DFT results

MnCu₆La₄S₁₀ [P1̄, #2]; revPBE+D3 (remark: D3 may have made this false); ΔHf: -1.25 eV/atom
high-temperature monoclinic MoBi₂O₆; revPBE+D3 (remark: D3 may have made this false); ΔHf: -1.60 eV/atom
Pb₃B₃O₁₀N [Pnma, #62]; B3LYP; ΔHf: -1.73 eV/atom
orthorhombic K₃SbS₄; optB86b-vdW; ΔHf: -0.97 eV/atom
TiMn2 [P63/mmc]; rVV10; ΔHf: -0.30 eV/atom; vs observed: formation enthalpy = -86.75 kJ/mol (298 K, drop calorimetry)
Sn₂P₂Se₆ [P2₁/c, #14]; B3LYP (remark: it relaxed far from the starting structure); ΔHf: -0.25 eV/atom
monoclinic ZrO₂; r2SCAN0; ΔHf: -3.83 eV/atom; vs observed: formation enthalpy = -3.8023 eV/atom (baddeleyite)
roquesite (InCuS₂); MS2; ΔHf: -0.44 eV/atom; vs observed: formation enthalpy = -221.7 kJ/mol
Ce15B8N25 [R-3c]; r2SCANh; ΔHf: -1.62 eV/atom
B2 HfRu [Pm-3m]; r²SCAN; ΔHf: -0.89 eV/atom; vs observed: formation enthalpy = -183.6 kJ/mol (calorimetry)
AlB2-type TaB₂; GGA-PBEsol; ΔHf: -0.72 eV/atom; vs observed: formation enthalpy = -209.3 kJ/mol (298 K)
double perovskite AgTlCs₂Br₆; r2SCANh; ΔHf: -1.24 eV/atom
L21 SnMnNi₂; BEEF-vdW; ΔHf: -0.20 eV/atom; vs observed: formation enthalpy = -119 kJ/mol (give or take 0.03, by high-temperature direct reaction calorimetry)
orthorhombic GaLiS₂; r²SCAN; ΔHf: -1.20 eV/atom
α-Co₂Si; RPBE; ΔHf: -0.40 eV/atom; vs observed: formation enthalpy = -27.6 kcal/mol, or -0.399 eV/atom (298 K, listed as formation energy)
griceite (LiF); revPBE+D3; ΔHf: -3.00 eV/atom; vs observed: formation enthalpy = -147.45 kcal/mol (single crystal, 298.15 K)
B2 AlRu; RPBE; ΔHf: -0.64 eV/atom; vs observed: formation enthalpy = -124 kJ/mol, or -0.643 eV per atom (give or take 0.017, by direct synthesis calorimetry)
Zn3P2S8 [P-4n2]; r²SCAN; ΔHf: -0.58 eV/atom
NaBH4 [P42/nmc]; GGA-PBE; ΔHf: -0.33 eV/atom; vs observed: NaBH4 (Fm-3m): formation enthalpy = -188.6 kJ/mol (298 K)
Na5Al3F14 [P4/mnc]; vdW-DF2; ΔHf: -3.54 eV/atom; vs observed: formation enthalpy = -7581.4 kJ/mol (chiolite, single crystal, 298.15 K, solid-electrolyte emf)
CaI₂ [P3̄m1, #164]; BEEF-vdW; ΔHf: -1.69 eV/atom; vs observed: formation enthalpy = -127.8 kcal/mol, or -1.847 eV/atom
orthorhombic SnCaO₃; rev-vdW-DF2; ΔHf: -2.43 eV/atom
monoclinic Ti₂Nd₂O₇ [P2₁, #4]; revPBE; ΔHf: -3.11 eV/atom
MoLi₂O₄ [R3̄, #148]; PBE0; ΔHf: -2.20 eV/atom; vs observed: formation enthalpy = -2.251 eV/atom (298 K)